Formula & Space group & System & Functional & Remark & Result & experimental value \\
\hline
EuSrO2 & P2/m & +3.6% strain along [001], no Poisson relaxation & HSEsol & - & largest spin moment on one atom 6.773 μB & - \\
B2 TiRh & - & - & DFT-PBE & - & density of states within about 0.2 eV of the Fermi level 1.490 states/eV per atom & - \\
WMoGe2Si2 & Cm & -2% biaxial strain parallel to (010) & DFT-PBE & - & longest distance from Mo to its first shell of neighbours 2.714 Å; strain normal to the (010) plane 1.114 % & - \\
WS2 & Pmn2_1 & - & r²SCAN+rVV10 & doubtful: it includes the strain energy of another functional's geometry & formation energy -0.79 eV/atom & WS2 (hexagonal, P63/mmc): formation enthalpy -259.4 kJ/mol (298 K) \\
GaAlSb2 & Cm & +2% biaxial strain parallel to (001) & DFT-PBE & - & density of states within about 0.2 eV of the Fermi level 0.405 states/eV per atom; energy relative to the unstrained cell 4.865 meV/atom; mean in-plane stress, positive in tension 1.502 GPa & - \\
BaSrHfTiO6 & F-43m & - & DFT-PBE & - & mean electron effective mass 0.66 m_e & - \\
monoclinic BaBiO3 & C2/m & +1.2% biaxial strain parallel to (010) & DFT-r2SCAN & - & energy relative to the unstrained cell 2.953 meV/atom; mean in-plane stress, positive in tension 2.553 GPa & - \\
Cs2SnPbCl6 & P4/mmm & - & MACE-MPA-0 (machine-learned potential) & - & volume 36.9 Å³/atom & - \\
NiTaNbMo3 & Cmm2 & on the lattice of TiTaNbMo3 & DFT-PBEsol & - & theoretical band gap 0.00 eV & - \\
InGa3Se3S & P3m1 & +0.75% biaxial strain parallel to (0001) & PBE+D3(BJ) & - & theoretical smallest direct gap 0.552 eV & - \\
Ga3ScO6 & R3 & - & DFT-PBEsol & doubtful: it includes the strain energy of another functional's geometry & formation energy -2.32 eV/atom & - \\
NaLiLu2O4 & I-4m2 & - & MACE-MPA-0 (machine-learned potential) & - & shear modulus (Hill average) 65.63 GPa; Young's modulus (Hill average) 163.3 GPa; elastic constant C11 239.2 GPa; elastic constant C12 117.8 GPa; elastic constant C13 66.71 GPa; elastic constant C33 100.6 GPa & - \\
MnPtGa & F-43m & - & DFT-PBEsol & not the ground state & lowest optical phonon at the zone centre (negative if imaginary) 167.2 cm⁻¹ & - \\
Mo2SeTe3 & - & freestanding sheet, uniaxially strained by +0.5% along a shortest lattice vector & Stillinger-Weber (force field) & - & energy relative to the unstrained cell 0.230 meV/atom; uniaxial stress, positive in tension 0.416 N/m & - \\
GeSiO4 & Cmmm & - & PW91+U & - & bulk modulus 240 GPa & - \\
Co2PtPdNi4 & Pmmm & - & EAM (force field) & without LO-TO splitting & highest zone-center phonon frequency 282 cm-1 & - \\
tetragonal SnTiO3 & P4mm & - & DFT-PBEsol & - & elastic constant C13 61.11 GPa; elastic constant C33 56.50 GPa; elastic constant C44 28.25 GPa; Poisson's ratio (Hill average) 0.286; longitudinal speed of sound in a polycrystal 4.821 km/s; transverse speed of sound in a polycrystal 2.640 km/s & - \\
La2I3Br3 & P-6 & - & PET-MAD-S 1.6 (machine-learned potential) & - & elastic constant C44 22.29 GPa & - \\
rock-salt ZrN & Fm-3m & - & DFT-PBE & - & formation energy -1.76 eV/atom & formation enthalpy -365.5 kJ/mol (B1) \\
CsScOS & Pmm2 & - & DFT-PBE & - & volume 27.0 Å³/atom & - \\
Sc6GaN7 & Immm & - & SevenNet-l3i5 (machine-learned potential) & - & lowest optical phonon at the zone centre (negative if imaginary) 51.36 cm⁻¹ & - \\
Bi2SiWO8 & Pm & - & rev-vdW-DF2 & - & mean distance from the Bi site to its 4 nearest neighbours 2.296 Å & - \\
Cu2NI & C2 & - & TPSS & - & density of states within about 0.2 eV of the Fermi level 0.677 states/eV per atom; mean Fermi velocity 3.356 10⁵ m/s & - \\
beta-Ga2O3 & - & +1.5% uniaxial strain parallel to [100] & HSE06@PBE & - & theoretical smallest direct gap 3.962 eV & unstrained Ga2O3 (β, C2/m): smallest direct gap 4.9 eV (ARPES) \\
Ga3Al3PAs5 & P3m1 & - & DFT (LDA) & doubtful & static dielectric constant 13.3 & - \\
NaMoSO & R3m & +2% biaxial strain parallel to (0001) & DFT-PBEsol & - & theoretical band gap 0.00 eV & - \\
Fe2PtPd3Ni2 & Amm2 & +3.6% uniaxial strain parallel to [010] & DFT-PBE & - & theoretical band gap 0.00 eV & - \\
C & Fmmm & - & rVV10 & - & volume 9.0 Å³/atom & volume 8.74 Å³/atom (diffraction) \\
half-Heusler LiAuSb & - & +1.5% uniaxial strain parallel to [110] & PET-MAD-S 1.6 (machine-learned potential) & - & energy relative to the unstrained cell 0.396 meV/atom; uniaxial stress, positive in tension 0.325 GPa & - \\
Si5GeSb8 & Pm & +2% uniaxial strain parallel to [100] & DFT-PBEsol & doubtful & density of states within about 0.4 eV of the Fermi level 0.307 states/eV per atom & - \\
Ca2AuAs & Fm-3m & +1.5% biaxial strain parallel to (110) & DFT-PBEsol & - & energy relative to the unstrained cell 3.256 meV/atom; mean in-plane stress, positive in tension 1.539 GPa & - \\
Ga5AlAs6 & R3 & +3.6% biaxial strain parallel to (0001) & DFT-PBEsol & - & volume 24.0 Å³/atom & - \\